Simulation summary

- tetragonal AgZnZrHf in P4mm: r2SCAN+SOC average volume per atom 19.1 Å³/atom
- tetragonal WCs₂OCl₅ in I4mm: HSEsol density of states N(E) averaged over approximately E_F ± 0.2 eV 0.426 states/eV per atom
- tetragonal AlRu in P4mm: HSE06 hybrid DFT theoretical bandgap 0.00 eV [experiment: AlRu (Pm-3m): band gap = 0 eV (metallic, no gap)]
- hexagonal AlScAg₂O₄ in P-6m2, 2:2 superlattice: r2SCAN meta-GGA calculated density 5.881 g/cm³, average nearest-neighbour interatomic distance 2.041 Å, unit cell dimension a 3.041 Å, cell length c 24.79 Å, mean bond length at the Al site for 6-fold coordination 1.979 Å, mean bond length at the Sc site for 6-fold coordination 2.073 Å